Computed values

| Compound | Symmetry | System | Method | Remark | Result | lab value |
|---|---|---|---|---|---|---|
| ScAlO3 | C2/m | +0.75% biaxial strain in the (001) plane | rigid-ion Morse (force field) | - | average volume per atom 10.5 Å³ per atom | unstrained ScAlO3 (Pnma): volume 9.30 Å³/atom (293 K, diffraction) |
| HgGaSSe | - | two-dimensional (2D) nanosheet | BLYP | doubtful | work function 5.07 eV | - |
| Pb2CaMoO6 | Fm-3m | - | r²SCAN | - | electron effective mass m* 0.75 mₑ | - |
| hexagonal LuH3O3 | P63 | - | SevenNet-0 (machine-learned potential) | doubtful | average volume per atom 8.3 Å³ per atom | - |